With PET-OMAD-S (machine-learned potential), we obtain for N5Ta2W3 (space group P-6m2) (+0.8% (0001) biaxial strain) a volume of 10.4 Å³/atom. Calculations on WTeO6 (space group P4mm) with GGA-PBE yield a volume of 14.5 Å³/atom. Calculations on MoPt2-type Pt2V (space group Immm) (+1.2% (100) biaxial strain) with MEAM (force field) yield a volume of 14.6 Å³/atom. In experiments on unstrained Pt2V (Immm), the volume is 14.39 Å³/atom (diffraction). Calculations on cubic perovskite O3SrV (+2.4% (110) biaxial strain) with SevenNet-0 (machine-learned potential) yield a volume of 12.2 Å³/atom. Measurements on unstrained O3SrV (Pm-3m) find a volume of 11.32 Å³/atom (diffraction).